Simulation summary

SiC [P-6m2] by GGA-PBE -> volume 11.1 Å³/atom; vs experiment: SiC (24-layer polytype, R3m): volume 10.37 Å³/atom (diffraction)
vacancy-ordered double perovskite rubidium hexachlorostannate by GGA-PBE -> volume 31.7 Å³/atom; vs experiment: volume 28.94 Å³/atom (diffraction)
zinc blende gallium antimonide [F-43m, no. 216] by DFT-LDA -> volume 27.8 Å³/atom
α-tin monoxide by PBE+D3(BJ) -> volume 17.5 Å³/atom; vs experiment: volume 17.48 Å³/atom (diffraction)
NaLi7O4 [P-43m, no. 215] by GGA-PBEsol -> volume 8.9 Å³/atom
VTaC2 [P-6, no. 174] by revPBE -> volume 11.2 Å³/atom
SnCuO2 [P4mm] by rVV10 -> volume 15.9 Å³/atom
cubic potassium fluorosilicate [Fm-3m, no. 225] by SevenNet-l3i5 (machine-learned potential) -> volume 15.6 Å³/atom; vs experiment: volume 14.47 Å³/atom (diffraction)
Ga3Al2PAs4 [Cm, no. 8] by GFN1-xTB (tight binding) -> volume 22.8 Å³/atom
Mo6PtAl [Pm-3, no. 200] by MACE-MPA-0 (machine-learned potential) -> volume 15.7 Å³/atom
Sc3Ga2N5 [C2/m] by GGA-PBEsol -> volume 10.6 Å³/atom
YPb2VO6 [Amm2] by GGA-PBEsol -> volume 15.3 Å³/atom
cadmium sulphide [P63/mmc, no. 194] by PET-OMAD-S+D3(BJ) (machine-learned potential) -> volume 19.4 Å³/atom; vs experiment: CdS (F-43m): volume 24.81 Å³/atom (diffraction)
W3Mo [Immm, no. 71] by SevenNet-l3i5 (machine-learned potential) -> volume 16.1 Å³/atom
cesium hydrogen difluoride [I4/mcm, no. 140] by SevenNet-0 (machine-learned potential) -> volume 19.3 Å³/atom
3R-gallium selenide by PET-OMAD-S+D3(BJ) (machine-learned potential) -> volume 22.9 Å³/atom; vs experiment: GaSe (P63/mmc): volume 24.24 Å³/atom (diffraction)